DFT results

Formula, Space group, Case, observed, Theory, Result
1T-lithium vanadium disulfide, -, -, -, r2SCAN meta-GGA, density ρ 3.21 g cm⁻³; energy relative to competing phases -38 meV atom⁻¹; atomisation energy per atom 4.41 eV atom⁻¹; DOS at E_F 0.11 per eV per atom
CuLi₂NiO₄, "I4̄m2, tetragonal", -, -, r2SCAN meta-GGA, site magnetic moment (max.) 0.74 μ_B; magnetisation μ_0M 0.00 T; magnitude of the spin polarization at the Fermi level 0.0 %; energy of the lowest non-ferromagnetic order relative to the ferromagnetic state -46 meV per magnetic atom
AsP₂SbSe₆, "Cm, monoclinic", nonmagnetic calculation, -, vdW-DF-cx, volume 23.4 Å³ per atom
Hg₃Si₅Te₁₂, "R3, rhombohedral", nonmagnetic calculation, -, DFT (PBE), density ρ 2.93 g cm⁻³; atomisation energy per atom 2.67 eV atom⁻¹
Sc6OsPd2, P-62m, -, -, DFT (PBE), volume 20.6 Å³ per atom
calcium chloride, "Fm3̄m, cubic", -, CaCl2 (Pnnm): volume = 28.09 Å³/atom (diffraction), r2SCAN+rVV10, volume 24.6 Å³ per atom
Ba₄CuO₅, "P2₁/m, monoclinic", -, -, "the learned potential PET-MAD, at its own relaxed structure and not DFT's", "V_0 (MLIP-relaxed structure) 19.37 Å³ per atom; formation energy ΔE_f with structures relaxed and evaluated by a machine-learned interatomic potential -2.361 eV atom⁻¹; ML-potential decomposition energy (negative if stable, all structures relaxed with the same potential) 79 meV atom⁻¹"
Cs3NaSn4, C2/c, -, -, DFT (PBE), volume 53.4 Å³ per atom